Simulation summary

Q: What does DFT (PBE) give for rhombohedral ZrCrCN (space group R3m) (remark: not the ground state)?
A: The c-axis Drude plasma frequency is 4.704 eV, the orientation-averaged ρλ product is 11.63 10⁻¹⁶ Ω m², the ab-plane ρ × λ is 12.38 10⁻¹⁶ Ω m² and the ρ × λ parallel to the c axis is 10.36 10⁻¹⁶ Ω m².

Task: estimate the DFT (PBE) result for tetragonal Al2CuIrRu2 (space group P4/mmm) (remark: doubtful).
Answer: c-axis Drude plasma frequency 4.089 eV

Task: estimate the DFT (PBE) result for WCrN2 (space group P3m1).
Answer: c-axis Drude plasma frequency 2.447 eV, orientation-averaged ρλ product 17.77 10⁻¹⁶ Ω m², ab-plane ρ × λ 16.89 10⁻¹⁶ Ω m² and ρ × λ parallel to the c axis 19.85 10⁻¹⁶ Ω m²

Q: What does DFT (PBE) give for rhombohedral Ni2PdCo (space group R3m)?
A: The c-axis Drude plasma frequency is 5.423 eV, the orientation-averaged ρλ product is 5.945 10⁻¹⁶ Ω m², the ab-plane ρ × λ is 5.154 10⁻¹⁶ Ω m² and the ρ × λ parallel to the c axis is 8.576 10⁻¹⁶ Ω m².

Task: estimate the DFT (PBEsol) result for PdMn (space group P4/mmm) (remark: not the ground state).
Answer: c-axis Drude plasma frequency 7.154 eV, orientation-averaged ρλ product 10.34 10⁻¹⁶ Ω m², ab-plane ρ × λ 13.43 10⁻¹⁶ Ω m² and ρ × λ parallel to the c axis 7.080 10⁻¹⁶ Ω m²

Q: What does DFT (PBEsol) give for L10 CoPt (space group P4/mmm) (at 6 GPa)?
A: The c-axis Drude plasma frequency is 6.736 eV, the orientation-averaged ρλ product is 5.583 10⁻¹⁶ Ω m², the ab-plane ρ × λ is 5.208 10⁻¹⁶ Ω m² and the ρ × λ parallel to the c axis is 6.524 10⁻¹⁶ Ω m².

As measured, FeSe (P4/nmm) has a plasma energy of 1.36 eV (film, in the basal plane, 300 K, infrared conductivity).
Task: estimate the rev-vdW-DF2 result for hexagonal FeSe (space group P6_3mc).
Answer: c-axis Drude plasma frequency 2.738 eV, orientation-averaged ρλ product 15.19 10⁻¹⁶ Ω m², ab-plane ρ × λ 12.43 10⁻¹⁶ Ω m² and ρ × λ parallel to the c axis 27.35 10⁻¹⁶ Ω m²

Task: estimate the DFT (PBE) result for tetragonal Al2CuCoRu2 (space group P4/mmm) (remark: doubtful).
Answer: c-axis Drude plasma frequency 3.331 eV